Volume: theory against experiment

### Tb2SiO4Se (Pbcm)
| source | value | notes |
|---|---|---|
| DFT-r2SCAN | 14.17 Å³/atom | calculated |
| lab | 14.25 Å³/atom | 153 K, diffraction |

### C5H9FN2O3 (P212121)
| source | value | notes |
|---|---|---|
| r2SCAN+rVV10 | 9 Å³/atom | calculated |
| lab | 9.29 Å³/atom | 143 K, diffraction |
| lab | 9.20 Å³/atom | 143 K, diffraction |

### alpha-cristobalite SiO2 (P41212)
| source | value | notes |
|---|---|---|
| DFT-r2SCAN | 14.33 Å³/atom | calculated |
| DFT-HSE06 | 15.16 Å³/atom | calculated |
| DFT-PBEsol | 14.92 Å³/atom | calculated |
| DFT (LDA) | 13.84 Å³/atom | calculated |
| DFT-PBE | 15.29 Å³/atom | calculated |
| lab | 14.27 Å³/atom | 296 K, diffraction |
| lab | 14.35 Å³/atom | diffraction |

### Eu3Ga4Ge6 (C2/m)
| source | value | notes |
|---|---|---|
| DFT-r2SCAN | 21.82 Å³/atom | calculated |
| lab | 22.04 Å³/atom | diffraction |

### Fe2V4O13 (P21/c)
| source | value | notes |
|---|---|---|
| r2SCAN+U | 14.78 Å³/atom | calculated |
| lab | 14.63 Å³/atom | 153 K, diffraction |

### Mn(N2H5)2(SO4)2 (P-1)
| source | value | notes |
|---|---|---|
| r2SCAN+U+rVV10 | 8.7 Å³/atom | calculated |
| lab | 8.91 Å³/atom | 120 K, diffraction |

### C28H10F10 (P-1)
| source | value | notes |
|---|---|---|
| r2SCAN+rVV10 | 11.16 Å³/atom | calculated |
| lab | 11.82 Å³/atom | 160 K, diffraction |
| lab | 11.69 Å³/atom | 160 K, diffraction |

### cubic dinitrogen tetroxide (NO2)
| source | value | notes |
|---|---|---|
| PBE+D3 | 14.5 Å³/atom | calculated |
| lab | 12.94 Å³/atom | 100 K, diffraction |

### YbCoIn5 (P4/mmm)
| source | value | notes |
|---|---|---|
| DFT-PBEsol | 21.37 Å³/atom | calculated |
| MACE-MPA-0 (machine-learned potential) | 22.97 Å³/atom | calculated |
| DFT-r2SCAN | 21.91 Å³/atom | calculated |
| lab | 22.07 Å³/atom | diffraction |

### C3H6N4O5 (P21/c)
| source | value | notes |
|---|---|---|
| r2SCAN+rVV10 | 8.74 Å³/atom | calculated |
| lab | 9.17 Å³/atom | 103 K, diffraction |

### monoclinic NiP2
| source | value | notes |
|---|---|---|
| DFT-PBE | 14.91 Å³/atom | calculated |
| DFT-HSE06 | 14.67 Å³/atom | calculated |
| PBE0 | 14.67 Å³/atom | calculated |
| AM05 | 14.15 Å³/atom | calculated |
| DFT-r2SCAN | 14.69 Å³/atom | calculated |
| lab | 14.50 Å³/atom | diffraction |

### C2H6N2O2 (P21/c)
| source | value | notes |
|---|---|---|
| r2SCAN+rVV10 | 8.25 Å³/atom | calculated |
| lab | 8.68 Å³/atom | 110 K, diffraction |